When YAl3O6 (C2/m, No. 12) is calculated with DFT-PBE (remark: doubtful), the harmonic mean of the directional hole effective masses is 1.874 m_e.
When SnGeSi2O8 (P1) (+2.4% biaxial strain in the (001) plane, other dimensions held) is calculated with DFT-PBEsol (remark: doubtful), the harmonic mean of the directional hole effective masses is 3.040 m_e.
We ran revTPSS on ilmenite-type LiTaO3 and found that its harmonic mean of the directional hole effective masses is 1.642 m_e.
When ordered In0.25Al0.75N (P3m1, No. 156) is calculated with GLLB-SC, the harmonic mean of the directional hole effective masses is 0.865 m_e.
We ran revTPSS on a two-dimensional structure of ordered Ga2Se1.5Te1.5 and found that its harmonic mean of the directional hole effective masses is 0.193 m_e.
Experimentally, WSe2 (1H monolayer, P63/mmc) has a hole mass of 0.4 m_e (monolayer, doped, scanning SET compressibility). We ran PBE+D3(BJ) on 2H-WSe2 (-2% (0001) biaxial strain) (remark: doubtful) and found that its harmonic mean of the directional hole effective masses is 0.960 m_e.
When ordered Zn0.75Hg0.25Se (Pm, No. 6) (-1% (010) biaxial strain) is calculated with DFT-PBEsol, the harmonic mean of the directional hole effective masses is 0.150 m_e, the strain-induced change in total energy is 1.624 meV/atom and the mean in-plane normal stress in the tension-positive convention is -1.012 GPa.
When Al2PAs (P-4m2) (on the lattice of Ga2PAs) is calculated with DFT (LDA), the harmonic mean of the directional hole effective masses is 0.291 m_e.
When ordered Cs0.5Na0.5Cl (Cmcm, No. 63) is calculated with DFT-PBEsol, the harmonic mean of the directional hole effective masses is 1.395 m_e.
We ran DFT-PBEsol on LiGaO2 (Pna2_1, No. 33) (-1.5% axial strain along [010] at fixed cross-section) and found that its harmonic mean of the directional hole effective masses is 1.062 m_e, its strain-induced change in total energy is 1.355 meV/atom and its σ_uniaxial (tensile > 0) is -2.192 GPa.
When Al2AsSb (P-4m2) (+2% biaxial strain in the (001) plane) is calculated with DFT-PBEsol, the harmonic mean of the directional hole effective masses is 0.154 m_e, the strain-induced change in total energy is 5.555 meV/atom and the mean in-plane normal stress in the tension-positive convention is 1.730 GPa.
We ran DFT (LDA) on rocksalt SrTe and found that its harmonic mean of the directional hole effective masses is 0.311 m_e.
When ordered Mg0.75Zn0.25S (C2/m, No. 12) (+2.4% (010) biaxial strain) is calculated with DFT-PBEsol, the harmonic mean of the directional hole effective masses is 0.650 m_e, the strain-induced change in total energy is 9.764 meV/atom and the mean in-plane normal stress in the tension-positive convention is 3.815 GPa.
When Pb4Al2TaNbO12 (I4/mmm, No. 139) is calculated with DFT (LDA), the harmonic mean of the directional hole effective masses is 0.476 m_e.
When AgTaO3 (Pm-3m, No. 221) is calculated with DFT-PBE, the harmonic mean of the directional hole effective masses is 1.701 m_e.
When Tl2SnCl6 (Fm-3m, No. 225) is calculated with optB88-vdW (remark: doubtful), the harmonic mean of the directional hole effective masses is 1.585 m_e.
When AsNbO4 (Cmmm, No. 65) is calculated with DFT-PBE, the harmonic mean of the directional hole effective masses is 1.437 m_e.
We ran DFT-PBEsol on Tl2CO3 (C2/m, No. 12) (+3% (010) biaxial strain) (remark: doubtful) and found that its harmonic mean of the directional hole effective masses is 2.023 m_e.
We ran PBE+D3(BJ) on W3MoSe4Te3S (Pm, No. 6) (+1.12% [100]/[010] shear strain) and found that its harmonic mean of the directional hole effective masses is 1.112 m_e, its strain-induced change in total energy is 0.608 meV/atom and its τ is 0.825 GPa.
We ran DFT (LDA) on GeSi5 (P3m1, No. 156) (+2% axial strain along [0001] at fixed cross-section) and found that its harmonic mean of the directional hole effective masses is 0.182 m_e.
We ran DFT-PBE on a two-dimensional structure of SbNbC2 (uniaxial strain of -1.2% in the sheet plane, transverse to the shortest primitive vector) and found that its harmonic mean of the directional hole effective masses is 0.623 m_e.
We ran DFT (r2SCAN) on a two-dimensional structure of HSnPO3 (uniaxial strain of +2.25% in the sheet plane, transverse to the shortest primitive vector) and found that its harmonic mean of the directional hole effective masses is 1.958 m_e, its strain-induced change in total energy is -0.068 meV/atom and its σ2D (uniaxial, tensile positive) is 0.175 N/m.
We ran DFT (LDA) on Y2GaAl3N6 (P3m1, No. 156) and found that its harmonic mean of the directional hole effective masses is 0.554 m_e, its polycrystalline shear modulus in the Voigt-Reuss-Hill approximation is 114.5 GPa, its VRH-averaged elastic modulus E is 292.8 GPa, its elastic constant C11 is 397.2 GPa and its elastic constant C12 is 147.8 GPa.
When SnHfO3 (Pm-3m) (at 3 GPa) is calculated with DFT (LDA), the harmonic mean of the directional hole effective masses is 0.371 m_e.